Simulation summary

In the lab, PbHfO3 (perovskite, Pbam) shows a band gap of 3.4 eV (optical measurement). According to hybrid DFT (HSE06), cubic PbHfO3 [Pm-3m] has a theoretical band gap of 3.55 eV.